First-principles data

Formula, Symmetry, Case, Method, Remark, Result, measured
InGa3As4, Amm2, -, PET-OMat-S+D3(BJ) (machine-learned potential), -, energy of mixing from InAs and GaAs in the P42/mnm structure 16.57 meV/atom, -
Ti₄WMn₅, "P4/mmm, tetragonal", -, PBEsol, -, density of states within about 0.2 eV of the Fermi level 0.893 states/eV per atom; spin polarisation near the Fermi level -24.73 %; shear modulus (Hill average) 85.51 GPa; Young's modulus (Hill average) 223.7 GPa; elastic constant C11 380.0 GPa; elastic constant C12 109.8 GPa, -
WMo₃S₇Se, "Cm, monoclinic", "neutral S vacancy (V_S) (site 6 of 7), 24-atom cell, from the pure elements", optB88-vdW, doubtful: it includes the strain energy of another functional's geometry, formation energy 3.4 eV, -
TiPt, "Pnma, orthorhombic", -, EAM (force field), doubtful: it relaxed to a cell whose proportions differ from the given one's by over 8%, volume 16 Å³/atom, TiPt (Pm-3m): volume 16.26 Å³/atom (diffraction)
ordered Si₀.₅Ge₀.₅O₂, "Cmmm, orthorhombic", "vanadium incorporated on the Si sublattice, 1 in 4", PBEsol, -, lattice constant a 6.153 Å; lattice constant b 6.161 Å; lattice constant c 2.831 Å; mean distance from the doped site to its 6 nearest neighbours 1.907 Å; change in volume per atom 2.776 %, -
MgYRh₄Sb₂, "R-3m, rhombohedral", "(11-20) surface, 6.7 Å film", r2SCAN, "doubtful: the cells may differ in a second way, such as a distortion that only some of them made, so their differences needn't come from the stated change", density of states within about 0.2 eV of the Fermi level 0.624 states/eV per atom, -
ordered Zr₀.₆₂₅Ti₀.₃₇₅N, "P4/mmm, tetragonal", -, LDA, -, density of states within about 0.4 eV of the Fermi level 0.387 states/eV per atom, -
Hf2Se3, P-31c, "neutral Hf vacancy (site 2 of 3), 40-atom cell, Hf-rich", PBEsol, -, formation energy 0.9 eV, -
FePt₄Zn, "P4/mmm, tetragonal", "(110) surface, 3.9 Å film", HSE06, -, magnetic moment 0.8 μB/atom, -
Co₃Ni₄Cu, "P2/m, monoclinic", "neutral interstitial C atom (Cᵢ), 32-atom cell, from the pure elements", PBEsol, -, formation energy 0.6 eV, -
ordered Sr₀.₅Ca₀.₅Si₂, "I-4m2, tetragonal", "(100) surface, 8.6 Å film", MACE-MPA-0 (machine-learned potential), -, surface energy 0.7 J/m2, -
Ba₂AgZn₃, "Fmmm, orthorhombic", "Cd incorporated on the Ag sublattice (Cd_Ag), 1 in 4", PBEsol, -, substitution energy 0.0 eV, -
CaMnRuSi₂, "I-4m2, tetragonal", "(100) surface, 6.0 Å film", BEEF-vdW, doubtful, spin polarisation near the Fermi level -23.25 %, -
SnGe₁₁, "C222, orthorhombic", "neutral Ge vacancy (V_Ge) (site 5 of 5), 24-atom cell", r2SCAN, -, density of states within about 0.4 eV of the Fermi level 0.203 states/eV per atom, -
Fe₂PdNi₂, "P4/mbm, tetragonal", "(100) surface, 13.5 Å film", PBEsol, -, magnetic moment 1.5 μB/atom, -
MnAu₂Al, "P4/mmm, tetragonal", "neutral Au vacancy (V_Au), 32-atom cell, from the pure elements", r2SCAN+rVV10, not the ground state; doubtful: it includes the strain energy of another functional's geometry, formation energy 1.0 eV, -
CuHg₂GaSe₄, "I-42m, tetragonal", "Sb incorporated on the Hg sublattice (Sb_Hg), 1 in 8", r2SCAN, -, lattice constant a 5.833 Å; lattice constant c 12.21 Å; mean distance from the doped site to its 4 nearest neighbours 2.808 Å; change in volume per atom 1.938 %, -
Ca3Mg2Al7, -, "(100) film, about 14 Å thick (on the ordered crystal's own axes), with Cd for the outermost Al", HSE06, doubtful: a label or description may not fit the structure that was computed, work function 3.4 eV, -
Hf₆GaBi₂, "P-62m, hexagonal", "(10-10) surface, 6.6 Å film", HSE06, -, work function 3.9 eV, -
VPtSe₄, "C2/m, monoclinic", "nanosheet, 1 layer", r2SCAN+D3(BJ), "doubtful: the cells may differ in a second way, such as a distortion that only some of them made, so their differences needn't come from the stated change", electron affinity 4.8 eV, -
Li₄CaSb₂, "R-3m, rhombohedral", "(10-11) surface, 7.9 Å film", PBEsol, -, surface energy 0.6 J/m2, -
Ir4Co, I4/m, -, PBEsol, -, bulk modulus 340 GPa, -
Na₂NiPbO₄, "P2/m, monoclinic", "F incorporated on the O sublattice (F_O) (next to 3 Na, 2 Ni and 1 Pb), 12.5% F", HSEsol, doubtful, calculated widest gap near the Fermi level 0.433 eV, -
Co₄Ni₃, "Immm, orthorhombic", "(100) surface, 4.9 Å film", r2SCAN, -, magnetic moment 1.4 μB/atom, -
SrTiF₅, "C2/c, monoclinic", "neutral Ti vacancy (V_Ti), 28-atom cell, from the pure elements", r2SCAN+rVV10, -, formation energy 5.0 eV, -
GaAlAsSb, "Cm, monoclinic", "(010) surface, 10.6 Å film", HSE06, doubtful, density of states within about 0.2 eV of the Fermi level 0.262 states/eV per atom, -
Y₄ZnSe₃, "I4/mmm, tetragonal", "neutral Y vacancy (V_Y) (next to 5 Se and 1 Zn), 32-atom cell, from the pure elements", r2SCAN+SOC, -, formation energy 2.2 eV, -
Y₃CuO₆, "P-1, triclinic", -, HSE06, -, lattice constant a 3.563 Å; lattice constant b 5.380 Å; lattice constant c 6.835 Å; density 5.528 g/cm³; mean distance to the nearest neighbour 2.022 Å; shortest distance between two atoms 1.824 Å, -
KAgReBr₆, "P312, trigonal", -, TM, doubtful: it includes the strain energy of another functional's geometry, formation energy -0.7 eV/atom, -
SrAs₂S₄, "P1, triclinic", "neutral S vacancy (V_S) (site 3 of 4), 35-atom cell, from the pure elements", vdW-DF-C09, doubtful: it includes the strain energy of another functional's geometry, formation energy 0.9 eV, -
lithium azide (LiN3), C2/m, "(010) surface, 6.6 Å film", PBEsol, -, calculated smallest direct gap 3.988 eV, -
Hf₈CN₅, "Cm, monoclinic", "neutral interstitial O atom (Oᵢ), 28-atom cell", r2SCAN, -, density of states within about 0.4 eV of the Fermi level 0.394 states/eV per atom, -